Simulation summary

Na4MgSi2Se6 (C2, No. 5) by HSE06 → calculated band gap Eg 3.78 eV; vs observed: band gap 2.85 eV (UV-vis-NIR diffuse reflectance)
RuSbAs (P2_1/c, No. 14), (010) surface plane, thickness t = 12.8 Å by HSEsol → calculated band gap Eg 0.63 eV
YInBi2, (110) surface slab, ≈9 Å thick, Y → Sc substitution at the outermost Y sites by GGA-PBEsol → calculated band gap Eg 0.00 eV
U3Pd2PtIn3 (P-6) by r²SCAN → calculated band gap Eg 0.00 eV
Ru2CuAl3, (010) surface slab, thickness ≈ 12 Å, indexed as {110} in the underlying cubic cell, W substituted for the outermost Ru by r²SCAN → calculated band gap Eg 0.00 eV
HfTi2Fe3Rh3Ga3 (Imm2, No. 44) by LDA → calculated band gap Eg 0.00 eV
Ca3Cu2O5 (Immm, No. 71), (010) surface plane, thickness t = 3.8 Å by HSE06 → calculated band gap Eg 0.31 eV
Nb3Al2 (P4/mbm), (100) surface, 17.4 Å film by GGA-PBEsol → calculated band gap Eg 0.00 eV
Co2Ni8Zn (C2/m, No. 12), (100) surface plane, thickness t = 18.2 Å by HISS → calculated band gap Eg 0.00 eV
Ra2LuMoO6 (Fm-3m, No. 225), (110) surface plane, thickness t = 5.9 Å by HSE06 → calculated band gap Eg 0.00 eV
NaLiSeO4 (I-4), (100) surface, 7.9 Å film by HSEsol → calculated band gap Eg 5.89 eV
CaLi4P2 (C2/m, No. 12) by HSE06 → calculated band gap Eg 1.75 eV
TiCoNiAl5 (I4mm, No. 107) by HSE12s → calculated band gap Eg 0.00 eV
BaScCuSe3 (P2_1/m, No. 11) by r²SCAN → calculated band gap Eg 0.61 eV
Ag2HgSnS3Te (Cm, No. 8) by HSE06 → calculated band gap Eg 0.69 eV
Ba3MgAg2 (P4/mmm), (110) surface, 8.6 Å film by HSE06 → calculated band gap Eg 0.00 eV